Calculations on CsCl-type YTl [Pm-3m] with GGA-PBEsol yield a mean atomic volume of 26.1 Å³ per atom. As measured, it has a volume of 26.39 Å³/atom (diffraction).

Calculations on B1 cadmium(II) oxide (-0.75% biaxial strain in the (111) plane) with SevenNet-0 (machine-learned potential) yield a mean atomic volume of 13.6 Å³ per atom. In the lab, unstrained CdO (Fm-3m) shows a volume of 12.95 Å³/atom (diffraction).

With GGA-PBEsol, we obtain for rhombohedral VWCN [R3m, rhombohedral] a mean atomic volume of 9.6 Å³ per atom.

With GGA-PBE, we obtain for cubic magnesia [Fm-3m, cubic] a mean atomic volume of 9.6 Å³ per atom. Experimentally, it has a volume of 9.44 Å³/atom (diffraction).

With Stillinger-Weber (force field), we obtain for wurtzite gallium(III) nitride a mean atomic volume of 11.5 Å³ per atom. In the lab, GaN (P63mc) shows a volume of 11.52 Å³/atom (diffraction).

Calculations on cubic Cs3RbH4 [Pm-3m, cubic] with PET-OMAD-S (machine-learned potential) yield a mean atomic volume of 29.4 Å³ per atom.

With PET-OMAD-S (machine-learned potential), we obtain for cubic SnPb3Te4 [Pm-3m, cubic] a mean atomic volume of 32.9 Å³ per atom.

Calculations on cubic Zn4Te3S [P-43m, cubic] with WC yield a mean atomic volume of 26.3 Å³ per atom.

With GGA-PBE, we obtain for hexagonal Li7Mg [P-6m2, hexagonal] a mean atomic volume of 19.9 Å³ per atom.

Calculations on SrPb [Cmcm] with LAK yield a mean atomic volume of 38.8 Å³ per atom. In the lab, it shows a volume of 35.66 Å³/atom (diffraction).

With GGA-PBEsol, we obtain for cubic TaAu [Pm-3m, cubic] a mean atomic volume of 17.4 Å³ per atom.

With SevenNet-0 (machine-learned potential), we obtain for hexagonal NbMoSiC [P-6m2, hexagonal] a mean atomic volume of 13.6 Å³ per atom.

With GGA-PBEsol, we obtain for half-Heusler lithium zinc arsenide [F-43m, cubic] a mean atomic volume of 17.0 Å³ per atom.

With GGA-PBE, we obtain for cubic zinc telluride [F-43m, cubic] (+1% uniaxial strain along [111]) a mean atomic volume of 29.4 Å³ per atom. Experiment gives unstrained ZnTe (F-43m) a volume of 28.22 Å³/atom (diffraction).

With revTPSS, we obtain for cubic dipotassium telluride [Fm-3m, cubic] a mean atomic volume of 46.7 Å³ per atom. Experiment gives K2Te (Fm-3m) a volume of 45.15 Å³/atom (diffraction).

Calculations on cubic Cu3Au [Fm-3m, cubic] with GGA-PBE yield a mean atomic volume of 13.6 Å³ per atom. When Cu3Au (Pm-3m) is measured, the volume is 13.08 Å³/atom (diffraction).